Relaxed structures from a DFT study of Na on Ti's site in BaTiO3 (R3m)

They can include metastable forms and reference structures, such as a clean host or a free molecule. Learned potentials proposed many of the starting structures, and made any amorphous part.

A periodic cell (12 Ba, 1 Na, 36 O and 11 Ti atoms, charge -3), relaxed in HSE06 with forces of up to 0.18 eV/Å left:
60
Lattice="-5.6797 6.5584 -4.6628 2.8399 8.198 4.6628 5.6797 6.5584 -4.6628" pbc="T T T"
Ba 0.046 13.102 -9.232
O 1.552 12.22 -7.131
Ba 0.061 9.859 -6.92
Ti -2.728 8.146 -5.753
Na 0.017 13.109 -5.792
O 2.813 6.581 -4.663
O 4.202 9.056 -4.661
Ba 0.026 6.538 -4.607
O -1.499 8.976 -4.627
O 1.389 8.993 -4.561
Ba -2.767 11.473 -4.616
Ba 2.854 11.477 -4.616
O 4.241 13.998 -4.57
Ba 0.041 16.341 -4.638
O 2.823 16.482 -4.627
O -0.038 11.287 -4.478
O 1.551 14.07 -4.477
Ti 5.757 9.825 -3.468
Ti 2.894 14.666 -3.463
Ti -2.775 4.891 -3.365
Ti 0.126 9.832 -3.447
O -1.434 5.72 -2.355
O 4.106 5.668 -2.414
O 5.645 8.388 -2.42
O -2.83 3.303 -2.347
O 2.791 3.29 -2.334
O 1.365 5.768 -2.273
Ba -2.841 8.15 -2.267
O -0.063 8.156 -2.255
Ba 2.925 8.188 -2.278
O 1.375 10.597 -2.275
O 4.179 10.723 -2.282
O 7.06 10.702 -2.34
Ba 0.052 13.091 -2.31
Ba 5.694 13.081 -2.295
O 2.846 13.183 -2.277
Ba 0.015 3.278 -2.248
O -1.506 10.643 -2.247
O 1.386 15.661 -2.246
O 4.27 15.662 -2.242
Ti 0.135 6.566 -1.124
Ti -2.738 11.418 -1.1
Ti 5.732 16.292 -1.121
Ti 2.903 11.446 -1.031
O -1.461 12.28 -0.052
O 1.376 2.534 0.029
O -0.061 5.007 -0.008
O 1.366 7.385 0.02
O 1.417 12.293 -0.04
O 4.19 12.283 0.018
O 7.024 12.293 0.034
O -0.012 14.797 -0.048
Ba 0.024 9.828 0.062
O 2.807 9.892 0.05
O 4.105 7.471 0.16
Ti 5.774 13.025 1.223
Ti 2.939 8.162 1.285
O 2.79 6.606 2.381
O 1.352 9.049 2.412
O 4.195 9.034 2.384

A periodic cell (12 Ba, 1 Na, 36 O and 11 Ti atoms, charge -2, net moment 1 μB), relaxed in HSE06 with forces of up to 0.14 eV/Å left:
60
Lattice="-5.6797 6.5584 -4.6628 2.8399 8.198 4.6628 5.6797 6.5584 -4.6628" pbc="T T T"
Ba 0.036 13.109 -9.178
O 1.55 12.195 -7.108
Ba 0.051 9.867 -6.913
Ti 2.861 8.129 -5.77
Na -0.005 13.138 -5.763
Ti -2.718 8.151 -5.743
O 2.82 6.586 -4.671
O 4.215 9.043 -4.677
Ba 0.035 6.565 -4.596
O -1.495 8.977 -4.62
O 1.395 9.006 -4.592
Ba -2.792 11.472 -4.625
Ba 2.855 11.491 -4.649
O 4.213 13.991 -4.572
Ba 0.039 16.379 -4.65
O 2.834 16.441 -4.594
O -0.072 11.309 -4.451
O 1.536 14.053 -4.431
Ti 5.752 9.821 -3.47
Ti 2.894 14.766 -3.539
Ti -2.789 4.893 -3.363
Ti 0.117 9.848 -3.439
O -1.445 5.693 -2.372
O 4.099 5.665 -2.399
O 5.668 8.381 -2.435
Ba 0.024 3.303 -2.254
O 1.365 5.752 -2.284
O -0.057 8.148 -2.262
Ba -2.843 8.153 -2.294
Ba 2.899 8.19 -2.319
O 1.396 10.591 -2.292
O 4.196 10.705 -2.299
O 7.083 10.708 -2.322
O -2.832 13.127 -2.308
Ba 0.055 13.106 -2.286
Ba 5.71 13.097 -2.308
O -1.494 10.618 -2.225
O 2.849 13.126 -2.243
O 1.388 15.649 -2.229
O 4.281 15.636 -2.241
Ti 2.927 11.605 -1.173
Ti 0.144 6.564 -1.124
Ti -2.739 11.419 -1.12
O -1.464 12.259 -0.053
O 1.398 2.543 0.028
O -0.07 4.986 -0.016
O 1.329 7.344 0.031
Ba 0.038 9.819 0.042
O 1.461 12.178 -0.029
O 4.208 12.265 -0.004
O 7.05 12.305 0.03
O 0.01 14.762 -0.027
O 4.039 7.686 0.079
O 2.855 9.757 0.083
Ti 5.781 13.029 1.222
Ti 2.886 8.196 1.423
O 0.007 11.469 2.321
O 5.642 11.47 2.321
O 1.383 9.026 2.389
O 4.185 9.007 2.45

A periodic cell (12 Ba, 1 Na, 36 O and 11 Ti atoms, net moment 1 μB), relaxed in DD-RSH-CAM with forces of up to 0.17 eV/Å left:
60
Lattice="-5.6797 6.5584 -4.6628 2.8399 8.198 4.6628 5.6797 6.5584 -4.6628" pbc="T T T"
O 1.632 12.107 -7.009
Na 0.149 13.178 -6.027
Ti 2.716 8.288 -5.808
O -4.181 8.954 -4.7
Ba 0.03 16.411 -4.674
O 1.482 18.785 -4.694
O -2.749 6.502 -4.569
O 2.823 6.498 -4.6
Ba -0.011 6.575 -4.629
Ba 5.65 6.551 -4.604
O 1.489 9.036 -4.65
O 4.292 9.034 -4.634
O -1.234 9.185 -4.581
Ba 2.833 11.502 -4.605
O -1.403 13.939 -4.567
O 2.895 16.361 -4.56
O 1.609 13.973 -4.469
O -0.971 12.751 -4.334
Ti -2.9 4.921 -3.491
Ti 5.529 9.795 -3.477
Ti 2.776 14.835 -3.49
Ti 2.811 5.032 -3.432
Ti -0.059 9.652 -3.21
O 5.724 8.397 -2.452
O 4.131 5.578 -2.42
O 4.272 10.646 -2.354
O 1.379 10.656 -2.438
Ba 2.785 18.031 -2.354
O 1.426 5.686 -2.326
Ba -2.914 8.178 -2.301
O 0.049 8.155 -2.253
Ba 2.848 8.183 -2.286
O -1.345 10.593 -2.271
O -4.165 10.703 -2.283
Ba 5.647 13.127 -2.276
O -1.342 15.516 -2.256
O -0.005 17.907 -2.303
O -1.326 5.732 -2.249
O -2.787 13.089 -2.237
O 2.902 13.055 -2.206
O 1.494 15.569 -2.248
O 4.348 15.593 -2.23
Ba 0.109 13.117 -2.076
Ti -2.929 11.55 -1.205
Ti -0.106 16.387 -1.247
Ti -0.114 6.448 -1.082
Ti 2.897 11.581 -1.109
Ba 2.664 4.747 0
O 0.008 4.943 -0.002
O -1.32 7.348 0.033
O 1.53 12.174 0.011
O 4.253 12.178 -0.016
O 1.512 7.339 0.109
O 2.903 9.666 0.077
Ba -0.03 9.846 0.087
O -1.316 12.281 0.061
Ti 2.642 8.234 1.251
Ba 2.822 11.46 2.33
O 1.47 8.965 2.401
O 0.077 11.383 2.388

A periodic cell (12 Ba, 1 Na, 36 O and 11 Ti atoms, charge -1), relaxed in DD-RSH-CAM with forces of up to 0.19 eV/Å left:
60
Lattice="-5.6797 6.5584 -4.6628 2.8399 8.198 4.6628 5.6797 6.5584 -4.6628" pbc="T T T"
Ba 0.054 13.11 -9.202
O 1.579 12.213 -7.13
O 2.837 9.842 -6.989
Ba 0.043 9.932 -6.879
Na 0.056 13.118 -5.795
Ti 2.959 8.116 -5.718
Ti -2.851 8.231 -5.693
O -1.481 8.986 -4.704
O 4.192 8.999 -4.672
O 2.138 13.94 -4.715
O 3.597 13.969 -4.68
O 1.378 8.972 -4.553
Ba 2.859 11.39 -4.598
Ba -2.727 11.504 -4.595
Ba 0.003 16.401 -4.619
O 2.785 16.556 -4.593
Ba -0.001 6.555 -4.529
O 0.009 11.306 -4.434
Ti 0.15 9.846 -3.427
Ti 5.732 9.914 -3.362
Ti -2.789 4.861 -3.335
Ti 2.817 14.831 -3.098
O -1.392 5.689 -2.373
O 4.118 5.657 -2.427
Ba -2.823 8.224 -2.415
O 5.702 8.417 -2.423
O 1.333 15.588 -2.353
O 1.411 5.74 -2.297
O 1.406 10.579 -2.269
O 4.248 10.713 -2.329
Ba 5.721 13.097 -2.265
O 4.234 15.619 -2.286
Ba 0.009 3.253 -2.248
O -0.091 8.12 -2.225
Ba 2.953 8.182 -2.242
O -1.493 10.653 -2.226
Ba -0.018 13.067 -2.22
O 2.796 13.239 -2.213
Ti 0.189 6.475 -1.235
Ti -2.736 11.412 -1.039
Ti 2.86 11.441 -0.977
O -0.003 14.836 -0.071
O 1.432 2.539 -0.024
O -0.095 5.024 -0.03
O 1.256 7.37 0.02
O 2.814 9.899 0.025
O -1.432 12.293 -0.04
O 1.426 12.251 -0.028
O 4.199 12.257 0.001
O 7.034 12.32 -0.003
O 5.636 14.77 -0.011
Ba 0.02 9.817 0.054
O 4.13 7.5 0.182
Ti 5.8 13.026 1.198
Ti 2.936 8.156 1.321
O 1.386 4.169 2.295
O 5.655 11.473 2.289
O 2.8 6.636 2.373
O 1.329 9.049 2.405
O 4.169 9.053 2.387

A periodic cell (12 Ba, 1 Na, 36 O and 11 Ti atoms, charge -3), relaxed in DD-RSH-CAM with forces of up to 0.14 eV/Å left:
60
Lattice="-5.6797 6.5584 -4.6628 2.8399 8.198 4.6628 5.6797 6.5584 -4.6628" pbc="T T T"
Ba 0.041 13.099 -9.23
O 1.561 12.214 -7.14
Ba 0.058 9.861 -6.923
Ti -2.723 8.146 -5.753
Na 0.017 13.105 -5.787
O 2.811 6.584 -4.669
O 4.203 9.062 -4.665
Ba 0.027 6.543 -4.608
O -1.503 8.973 -4.632
O 1.386 8.995 -4.558
Ba -2.76 11.471 -4.615
Ba 2.852 11.475 -4.614
O 4.239 14.001 -4.562
Ba 0.049 16.336 -4.645
O 2.827 16.486 -4.63
O -0.037 11.269 -4.467
O 1.564 14.071 -4.469
Ti 5.763 9.822 -3.469
Ti 2.896 14.668 -3.46
Ti -2.77 4.888 -3.364
Ti 0.133 9.823 -3.436
O -1.437 5.716 -2.359
O 4.097 5.66 -2.42
O 5.645 8.395 -2.427
Ba 0.015 3.275 -2.252
O 2.789 3.289 -2.339
O 1.359 5.769 -2.267
Ba -2.844 8.154 -2.267
O -0.065 8.15 -2.253
Ba 2.93 8.188 -2.282
O 1.375 10.594 -2.275
O 4.173 10.732 -2.276
O 7.058 10.706 -2.347
Ba 0.056 13.086 -2.315
Ba 5.701 13.081 -2.297
O 2.853 13.188 -2.276
O -1.513 10.646 -2.243
O 1.382 15.663 -2.244
O 4.277 15.667 -2.24
Ti 0.139 6.564 -1.119
Ti -2.739 11.417 -1.1
Ti 5.731 16.29 -1.115
Ti 2.905 11.446 -1.026
O -1.467 12.278 -0.058
O -0.014 14.801 -0.054
O 1.37 2.538 0.027
O -0.062 5.004 -0.008
O 1.362 7.383 0.015
O 2.81 9.896 0.049
O 1.418 12.297 -0.04
O 4.19 12.286 0.018
O 7.016 12.292 0.034
Ba 0.028 9.83 0.055
O 4.094 7.478 0.171
Ti 5.774 13.02 1.221
Ti 2.935 8.167 1.292
O 0.012 11.502 2.311
O 2.792 6.61 2.38
O 4.193 9.032 2.383
O 1.347 9.053 2.416

A periodic cell (12 Ba, 1 Na, 36 O and 11 Ti atoms, charge -2, net moment 1 μB), relaxed in DD-RSH-CAM with forces of up to 0.19 eV/Å left:
60
Lattice="-5.6797 6.5584 -4.6628 2.8399 8.198 4.6628 5.6797 6.5584 -4.6628" pbc="T T T"
Ba 0.04 13.106 -9.179
O 1.562 12.195 -7.121
Ba 0.059 9.871 -6.915
Ti -2.721 8.146 -5.753
Na -0.007 13.132 -5.76
O 2.828 6.591 -4.674
O 4.218 9.052 -4.67
Ba 2.858 11.485 -4.658
Ba 0.042 6.573 -4.595
O -1.5 8.964 -4.629
O 1.395 8.999 -4.577
Ba -2.776 11.466 -4.634
O 4.215 14 -4.567
Ba 0.044 16.364 -4.65
O 2.83 16.437 -4.595
O -0.062 11.287 -4.452
O 1.55 14.057 -4.434
Ti 5.756 9.822 -3.476
Ti 2.895 14.771 -3.54
Ti -2.784 4.892 -3.367
Ti 0.133 9.836 -3.443
O -1.443 5.694 -2.376
O 4.09 5.654 -2.414
O 5.662 8.395 -2.432
O 1.358 5.76 -2.271
Ba -2.842 8.149 -2.305
O -0.053 8.149 -2.256
Ba 2.915 8.174 -2.323
O 1.392 10.597 -2.293
O 4.183 10.706 -2.269
O 7.081 10.707 -2.317
O -2.851 13.126 -2.276
Ba 0.056 13.1 -2.307
Ba 5.709 13.097 -2.308
Ba 0.028 3.313 -2.231
O -1.507 10.626 -2.225
O 2.849 13.137 -2.248
O 4.286 15.641 -2.24
O 1.383 15.652 -2.23
Ti 2.922 11.632 -1.181
Ti 0.146 6.569 -1.12
Ti -2.742 11.419 -1.119
Ti 5.725 16.32 -1.131
O -1.466 12.254 -0.056
O 1.389 2.543 0.039
O -0.067 4.996 -0.005
O 1.331 7.356 0.033
Ba 0.013 9.826 0.034
O 1.465 12.182 -0.027
O 4.203 12.283 -0.006
O 7.036 12.29 0.038
O 0.012 14.756 -0.039
O 4.037 7.638 0.122
O 2.812 9.83 0.092
Ti 5.775 13.021 1.211
Ti 2.91 8.15 1.406
O 0.013 11.469 2.32
O 5.634 11.466 2.321
O 1.381 9.036 2.388
O 4.182 9.004 2.442

A periodic cell (12 Ba, 36 O and 12 Ti atoms), relaxed in DD-RSH-CAM with forces of up to 0.13 eV/Å left:
60
Lattice="-5.6797 6.5584 -4.6628 2.8399 8.198 4.6628 5.6797 6.5584 -4.6628" pbc="T T T"
Ba 0.037 13.113 -9.225
O 2.786 9.909 -6.954
Ba 0.034 9.832 -6.896
O 1.332 12.336 -6.873
O -0.05 14.708 -6.868
Ti 0.116 13.203 -5.79
Ti -2.72 8.14 -5.684
Ti 2.955 8.129 -5.691
O -2.895 6.628 -4.619
Ba 0.031 6.555 -4.573
O 2.788 6.619 -4.626
O -1.508 9.008 -4.606
O 4.167 9 -4.612
Ba -2.803 11.495 -4.579
Ba 2.877 11.491 -4.585
O 1.334 13.923 -4.611
Ba 0.039 16.39 -4.565
O 2.789 16.467 -4.62
O 1.333 9.052 -4.544
O -0.047 11.436 -4.536
O 4.167 13.969 -4.545
Ti 0.121 9.926 -3.464
Ti 5.798 9.922 -3.466
Ti -2.725 4.854 -3.36
Ti 2.96 4.856 -3.36
Ti 2.957 14.688 -3.359
O 2.785 3.347 -2.288
O -1.506 5.728 -2.281
O 4.173 5.722 -2.279
Ba 2.879 8.207 -2.253
O 1.336 10.645 -2.283
O 7.011 10.643 -2.283
O 2.787 13.183 -2.29
O 4.172 15.576 -2.291
Ba 0.03 3.277 -2.231
O 1.334 5.771 -2.218
Ba -2.806 8.215 -2.25
O -0.051 8.154 -2.21
O -1.506 10.688 -2.211
O 4.172 10.688 -2.213
Ba 0.037 13.111 -2.232
Ba 5.714 13.11 -2.242
O 1.33 15.625 -2.223
Ti 0.116 6.644 -1.143
Ti -2.722 11.413 -1.028
Ti 2.958 11.411 -1.029
O 1.332 7.362 0.045
O 2.787 9.905 0.041
O -1.51 12.299 0.038
O 4.168 12.294 0.034
O 1.335 2.494 0.118
O -0.052 4.869 0.128
O 4.171 7.413 0.123
Ba 0.035 9.833 0.097
O 1.329 12.347 0.112
O 7.01 12.346 0.105
Ti 2.957 8.134 1.306
O 2.787 6.627 2.374
O 4.167 9.019 2.371
O 1.329 9.061 2.441

A periodic cell (12 Ba, 1 Na, 36 O and 11 Ti atoms, charge +1, net moment 2 μB), relaxed in DD-RSH-CAM with forces of up to 0.25 eV/Å left:
60
Lattice="-5.6797 6.5584 -4.6628 2.8399 8.198 4.6628 5.6797 6.5584 -4.6628" pbc="T T T"
O -1.489 12.126 -7.058
O 1.624 12.111 -7.017
Na 0.208 13.222 -5.993
Ti 2.721 8.299 -5.816
O -4.186 8.95 -4.704
Ba 0.023 16.394 -4.68
O -2.753 6.501 -4.572
Ba -0.036 6.587 -4.629
Ba 5.669 6.583 -4.642
O 1.487 9.048 -4.636
O 4.279 9.032 -4.636
O -1.233 9.18 -4.554
Ba 2.824 11.509 -4.622
O -1.419 13.919 -4.591
O 1.492 18.843 -4.615
O 1.619 13.979 -4.452
O 2.895 16.374 -4.546
O -0.978 12.729 -4.369
Ti -2.906 4.933 -3.504
Ti 5.505 9.802 -3.475
Ti 2.766 14.86 -3.469
Ti -0.05 9.649 -3.209
O 5.718 8.401 -2.457
O 1.42 10.665 -2.384
O -1.286 5.738 -2.255
O 1.576 5.661 -2.335
Ba -2.913 8.193 -2.299
Ba 2.836 8.186 -2.309
O -1.332 10.603 -2.264
O 4.265 10.656 -2.347
Ba 5.645 13.125 -2.297
O -1.355 15.509 -2.269
O 0.003 17.89 -2.302
O 5.749 17.944 -2.273
Ba 2.799 17.993 -2.326
O 0.064 8.155 -2.249
O -4.168 10.724 -2.233
O 2.9 13.046 -2.195
O -2.792 13.084 -2.226
O 1.497 15.561 -2.239
O 4.343 15.596 -2.227
Ba 0.082 13.131 -2.099
Ti -0.124 16.394 -1.255
Ti -2.908 11.561 -1.183
Ti 2.824 11.556 -1.168
Ti -0.123 6.48 -1.049
Ba 2.643 4.715 0.041
O 0.008 4.941 0.003
O -1.311 7.346 0.029
O 1.535 12.179 0.007
O 4.284 12.204 0.008
O 5.669 14.669 0.049
O 1.503 7.333 0.106
O 2.903 9.668 0.075
Ba -0.028 9.854 0.085
O -1.323 12.281 0.057
Ti 5.549 13.142 1.066
Ti 2.641 8.247 1.243
Ba 2.812 11.466 2.332
O 1.459 8.977 2.392
